| Crystal | Symmetry | System | measured | Method | Remark | Result |
|---|---|---|---|---|---|---|
| Zr4RhCo | I422, #97 | substitutional Hf on the Zr site, substitution level 1/16 | - | MS-B86bl | doubtful: it includes the strain energy of another functional's geometry | energy of substitution 0.0 eV |
| MgPt3O8 | R-3m, #166 | - | - | LDA | - | elastic modulus C44 12.28 GPa; ν_VRH 0.276 |
| Ti4InGeN2 | P-6m2, #187 | - | - | optB88-vdW | - | density of states N(E) averaged over approximately E_F ± 0.4 eV 0.568 states/eV per atom |
| WCr(110) surface | Pm-3m, #221 | 8.5 Å slab | - | HSE06 | - | computed E_g 0.0 eV |
| Hf4NbC5(100) surface | I4/m, #87 | 10.8 Å slab | - | r²SCAN+SOC | - | WF 3.6 eV |
| Ag4TiSe4 | I-4 | I substituting for Se, 1 in 20 | - | r²SCAN | - | net spin magnetization integrated over the cell 0.999 μB; largest on-site spin moment 0.723 μB |
| LiFeO3 | P1 | neutral Fe vacancy (site 2 of 2), 30-atom cell | - | PBEsol | not the ground state | net spin magnetization integrated over the cell 10 μB; largest on-site spin moment 1.834 μB |
| HfTi2V2N5(110) surface | I4/mmm, #139 | 8.5 Å slab | - | r²SCAN+SOC | doubtful: it includes the strain energy of another functional's geometry | E_surf 1.3 J m⁻² |
| HfZrSnS6 | - | Ti substituting for Sn in a sheet, 1 in 4 | - | BLYP | - | ionization potential 6.3 eV |
| 9R Cu(0001) surface | - | 12.4 Å slab | bulk Cu (phase not stated): band gap = 0 eV (a metal, no gap) | LDA | - | computed E_g 0.0 eV |
| B8 BaO(11-20) surface | - | 3.7 Å slab | BaO (Fm-3m): ionisation energy = 5 eV (photoemission threshold) | SCAN+rVV10 | - | ionization potential 2.1 eV |
| α-GaBr2(001) surface | Pnna, #52 | 10.0 Å slab | - | r²SCAN | - | electron affinity χ 3.3 eV |
| Sc4GeTe4(110) surface | C2/m, #12 | 15.1 Å slab | - | PBEsol | - | WF 4.3 eV |
| MgSO4 | I41/amd, #141 | - | MgSO4 (Pnma): volume = 11.30 Å³/atom (4 K, diffraction) | r²SCAN+rVV10 | - | average volume per atom 10 Å³ per atom |
| MnCuGa | P63/mmc | Ag substituting for Cu, 1 in 12 | - | PBEsol | - | density of states N(E) averaged over approximately E_F ± 0.4 eV 0.579 states/eV per atom; spin polarisation near the Fermi level -32.04 %; net spin magnetization integrated over the cell 34.77 μB; largest on-site spin moment 2.995 μB |
| wurtzite BeO | P63mc, #186 | substitutional In on the Be site, substitution level 1/18 | - | PBEsol | doubtful: the run may have ended in a false, metastable or unconverged electronic or spin state | net spin magnetization integrated over the cell 0.500 μB; largest on-site spin moment 0.131 μB |
| HfW11Mo9C21 | P31m | - | - | vdW-DF3-opt2 | - | density of states N(E) averaged over approximately E_F ± 0.4 eV 0.252 states/eV per atom |
| Al2GaP2As | Imm2 | (010) surface, 7.8 Å film | - | rev-vdW-DF2 | - | computed E_g 1.2 eV |
| Co2NiPd2Pt5Cu6 | P1 | - | - | EAM (force field) | - | Hill-averaged shear modulus G_H 51.77 GPa; Young's modulus (Voigt–Reuss–Hill average) 140.0 GPa; highest phonon frequency at q = 0 for the cell used in the calculation 255.2 1/cm; enthalpy of mixing ΔH_mix from the P1 end members Co2Ni3Pt5Cu6 and Co2Pd3Pt5Cu6 11.09 meV/atom; ν_VRH 0.352; longitudinal wave velocity of the polycrystalline aggregate 4.034 km/s |
| TiTaMoRu | F-43m, #216 | neutral Ta-on-Ti antisite, periodic cell with 32 atoms | - | r²SCAN+SOC | - | density of states N(E) averaged over approximately E_F ± 0.4 eV 0.618 states/eV per atom |
| TaWCr2 | Fm-3m | (110) surface, 4.3 Å film | - | HSE03+SOC | - | computed E_g 0.0 eV |
| Ca2CoTeO6 | P21/c | (010) surface, 8.4 Å film | - | PBEsol | - | ionization potential 5.0 eV |
| Cu4Mo3WO14 | P1, #1 | - | - | PBEsol | doubtful: the cell isn't fully relaxed | longitudinal wave velocity of the polycrystalline aggregate 3.845 km/s; polycrystalline transverse sound velocity 1.808 km/s; elastic-constant Debye temperature T_D 263.3 K |
| TiTaMoRh | F-43m | (110) surface, 11.1 Å film | - | optB86b-vdW | - | density of states N(E) averaged over approximately E_F ± 0.2 eV 0.676 states/eV per atom |